| crystal | space group | case | method | remark | result | measured |
|---|---|---|---|---|---|---|
| LiAlO$_{2}$ | P3m1, trigonal | - | GGA-PBEsol | - | E$_{f}$ -2.8 eV atom⁻¹ | LiAlO2 (P41212): formation enthalpy -3.08 eV/atom (298 K, Kubaschewski's thermochemical tables) |
| LaMn$_{2}$Ga$_{2}$ | I4/mmm, tetragonal | - | MACE-MPA-0 (machine-learned potential) | not the ground state | C$_{44}$ 36.30 GPa; Poisson's ratio (Hill) 0.307; longitudinal sound speed in the polycrystalline material 4.062 km/s; polycrystalline shear wave velocity 2.145 km/s; Debye temperature (elastic) 263.7 K | - |
| Sc$_{3}$Mn$_{2}$Zn | P4/mmm, tetragonal | - | DFT-LDA | - | atomic volume 16 Å^3/atom | - |
| LiTe | P$\bar{1}$, triclinic | - | GGA-PBEsol | - | atomic volume 27 Å^3/atom | - |
| Ni$_{3}$Sn | I4/mmm, tetragonal | (110) in-plane biaxial strain of -3% | HSE | - | computed energy band gap 0.0 eV | unstrained Ni3Sn (P63/mmc): band gap 0 eV (metallic, no gap) |
| Zn$_{2}$GeTe$_{4}$ | I$\bar{4}$2m, tetragonal | uniaxial strain ∥ [100]: -1.5% | GGA-PBEsol | - | lowest optical phonon frequency at Γ (imaginary shown as negative) 52.51 cm^-1 | - |
| CoNi$_{3}$Te$_{8}$ | R$\bar{3}$, rhombohedral | - | PET-OMat-S (machine-learned potential) | - | polycrystalline shear wave velocity 2.115 km/s; Debye temperature (elastic) 252.8 K | - |
| ordered Ta$_{0.5}$Nb$_{0.5}$Ni$_{3}$ | Cmmm, orthorhombic | - | BEEF-vdW | - | density of electronic states g(E) within roughly 0.4 eV on either side of the Fermi level 0.514 states/eV per atom | - |
| Pd2AgCu3 | P4/mmm | - | PET-OMat-S (machine-learned potential) | - | lowest optical phonon frequency at Γ (imaginary shown as negative) 97.85 cm^-1 | - |
| SiSe2 | Ibam | at 8 GPa | DFT-LDA | - | computed energy band gap 0.6 eV | SiSe2 (phase not stated) at ambient pressure: band gap 2.4 eV |
| BaCu$_{2}$Sn | R$\bar{3}$m, rhombohedral | - | HSE | - | computed energy band gap 0.0 eV | - |
| K$_{3}$AgBr$_{2}$ | I4/mmm, tetragonal | - | MACE-MPA-0 (machine-learned potential) | - | lowest optical phonon frequency at Γ (imaginary shown as negative) 28.84 cm^-1 | - |
| LuAlBr$_{5}$Cl | P1, triclinic | - | rVV10 | doubtful | m$_{h}$* (harmonic average over directions) 1.501 m_0 | - |
| ringwoodite (Mg$_{2}$SiO$_{4}$) | - | - | DD-RSH-CAM | - | computed energy band gap 9.2 eV | Mg2SiO4 (forsterite, Pnma): band gap 7.8 eV |
| Y$_{3}$RuAl$_{3}$Si$_{2}$ | P$\bar{6}$2m, hexagonal | - | SG4 | - | bulk elastic modulus 103 GPa | - |
| ZrTaSeTe$_{3}$ | P3m1, trigonal | (0001) in-plane biaxial strain of -0.5% | r2SCAN+D3(BJ) | - | atomic volume 27 Å^3/atom | - |